DFT results

[r²SCAN+rVV10] gallium(II) sulfide (R3m), (0001)-oriented surface, terminated by S over Ga, from the bulk band edges: EA = 3.9 eV
[hybrid DFT (HSE06)] cubic SrTiO3 (Pm-3m), (210) surface, ending in half a plane of SrO over TiO2, from the bulk band edges: EA = 3.2 eV; vs experiment: SrTiO3 (perovskite, Pm-3m): electron affinity = 4.1 eV (single crystal)
[DFT (r2SCAN)] K2In2B2P4O16(OH)2 (P-1), (120) surface, ending in O over O and O, from the bulk band edges: EA = 3.2 eV
[hybrid DFT (HSE06)] Ca2CrN3 (P-1), (110)-oriented surface, terminated by Ca over N, from the bulk band edges: EA = 0.4 eV
[hybrid DFT (HSE06)] half-Heusler ScNiSb (F-43m), (110) surface, ending in ScNiSb over ScNiSb, from the bulk band edges: EA = 3.5 eV
[DFT (r2SCAN)] cobalt monogermanide (Pnma), (011)-oriented surface, terminated by Ge over Co, from the bulk band edges: EA = 4.3 eV
[DFT (r2SCAN)] potassium strontium hexanitrocuprate(II) (Fmmm), (010)-oriented surface, terminated by 2 O over SrCuN4O4, from the bulk band edges: EA = 4.6 eV
[r²SCAN+rVV10] AgIn2SbTe2 (I-4m2), (001)-oriented surface, terminated by half a layer of Ag over Te, from the bulk band edges: EA = 4.8 eV
[r²SCAN+U] YVO3 (Pnma), (100)-oriented surface, terminated by 2 O over Y, from the bulk band edges: EA = 3.2 eV
[r²SCAN+rVV10] AgBi2F12 (P-1), (100)-oriented surface, terminated by F over 2 F, from the bulk band edges: EA = 8.7 eV
[DFT (r2SCAN)] wolframite-type GaTaO4 (P2/c), (111) surface, ending in O over O and O, from the bulk band edges: EA = 3.9 eV
[DFT (r2SCAN)] BaZn(CO3)2 (R-3), (0001)-oriented surface, terminated by half a layer of Zn over CO3, from the bulk band edges: EA = 2.2 eV
[hybrid DFT (HSE06)] TmBi2O4Br (P4/mmm), (102)-oriented surface, terminated by O over O and Bi, from the bulk band edges (remark: 4f levels left out): EA = 3.9 eV
[hybrid DFT (HSE06)] NdTiO3 (Pnma), (010)-oriented surface, terminated by half a layer of NdO over O, from the bulk band edges (remark: 4f levels left out): EA = 0.8 eV
[hybrid DFT (HSE06)] strontium orthovanadate (R-3m), (01-15)-oriented surface, terminated by O over 2 O, from the bulk band edges: EA = 2.2 eV
[hybrid DFT (HSE06)] Mg2TeSe (I-42d), (001)-oriented surface, terminated by half a layer of Mg over TeSe, from the bulk band edges: EA = 3.6 eV
[DFT (r2SCAN)] rubidium tetrafluoroberyllate (Pnma), (100)-oriented surface, terminated by Rb over F, from the bulk band edges: EA = -0.6 eV
[DFT (r2SCAN)] 15R-zinc sulphide, (01-12)-oriented surface, terminated by half a layer of Zn over S, Zn and S, from the bulk band edges: EA = 3.6 eV; vs experiment: ZnS (cubic, F-43m): electron affinity = 3.9 eV (298 K)
[DFT (r2SCAN)] Pd(SeO3)2 (P21/c), (010) surface, ending in O over O, Se, O and Pd, from the bulk band edges: EA = 7.7 eV
[r²SCAN+U] Ni5O8 (C2/m), (100)-oriented surface, terminated by Ni over 4 O, from the bulk band edges: EA = 4.9 eV
[DFT (r2SCAN)] wolframite-type magnesium molybdate, (010)-oriented surface, terminated by 2 O over Mg, from the bulk band edges: EA = 4.2 eV
[hybrid DFT (HSE06)] SrCaF4 (R-3m), (0001)-oriented surface, terminated by F over Ca, from the bulk band edges: EA = 0.4 eV
[hybrid DFT (HSE06)] Ca3Zr2O7 (Cmcm), (511)-oriented surface, terminated by 5 O over 2 O, from the bulk band edges: EA = 1.7 eV
[r²SCAN+U] RbBaMnO4 (Pnma), (001)-oriented surface, terminated by Ba over 2 O, from the bulk band edges: EA = 1.6 eV
[DFT (r2SCAN)] La2MgO4 (Cmce), (001)-oriented surface, terminated by half a layer of O over O, from the bulk band edges: EA = 2.4 eV
[r²SCAN+rVV10] SiSeS (P21/c), (100)-oriented surface, terminated by Se over S, from the bulk band edges: EA = 3.3 eV
[hybrid DFT (HSE06)] rock-salt BaSe (Fm-3m), (110) surface, ending in BaSe over BaSe, from the bulk band edges: EA = 2.1 eV; vs experiment: BaSe (cubic, Fm-3m): electron affinity = 0.95 eV (298 K)
[DFT (r2SCAN)] NaSrBO3 (P21/c), (001) surface, ending in Na over O, from the bulk band edges: EA = -0.7 eV
[DFT (r2SCAN)] Sr2Ru3O8 (C2/m), (31-1)-oriented surface, terminated by O over O and Ru, from the bulk band edges: EA = 4.0 eV
[r²SCAN+rVV10] Ba2YInS5 (Cmc21), (100)-oriented surface, terminated by Ba2YInS5 over Ba2YInS5, from the bulk band edges: EA = 3.1 eV
[DFT (r2SCAN)] BaAg6F12 (R-3m), (01-12) surface, ending in 2 F (out of AgF2) over Ag (out of AgF2) and 2 F, from the bulk band edges: EA = 6.5 eV
[hybrid DFT (HSE06)] Cu4HfTe4 (I-42m), (112) surface, ending in Cu over 2 Cu, Cu and 3 Te, from the bulk band edges: EA = 3.5 eV